formula & space group & system & theory & result & experimental value \\
\hline
CdN6 & C2 & -2.4% uniaxial strain along [100] & r²SCAN & lattice parameter a 13.61 angstrom; cell length b 5.423 angstrom; c 5.438 angstrom; ρ 3.314 g cm⁻³; mean distance to the closest neighbouring atom 1.313 angstrom; minimum first-shell coordination distance d$_{min}$ of N 1.143 angstrom & unstrained CdN6 (Pbca): density = 3.24 g/cm³ \\
CsScS$_2$ & P6$_3$/mmc, #194 & under 3 GPa & r²SCAN & lattice parameter a 3.805 angstrom; c 15.66 angstrom; ρ 4.092 g cm⁻³; mean distance to the closest neighbouring atom 2.785 angstrom; minimum first-shell coordination distance d$_{min}$ of S 2.597 angstrom; longest S–neighbour distance in the first coordination sphere 2.597 angstrom & - \\
alpha-GeTe & R3m & - & HSE06 & lattice parameter a 4.179 angstrom; c 10.94 angstrom; ρ 6.028 g cm⁻³; mean distance to the closest neighbouring atom 2.814 angstrom; minimum first-shell coordination distance d$_{min}$ of Ge 2.814 angstrom; longest Ge–neighbour distance in the first coordination sphere 3.264 angstrom & a = 4.17, c = 10.71 Å (rhombohedral), density = 6.14 g/cm³ \\
V$_2$MoO$_8$ & Cmm2, #35 & under uniaxial strain of +1% in the [100] direction & r²SCAN & lattice parameter a 3.678 angstrom; cell length b 19.09 angstrom; c 4.121 angstrom; ρ 3.741 g cm⁻³; mean distance to the closest neighbouring atom 1.723 angstrom; minimum first-shell coordination distance d$_{min}$ of Mo 1.694 angstrom & V2MoO8 (Cmm2): a = 3.62, b = 19.4, c = 4.13 Å (diffraction, on the paper's own axes) \\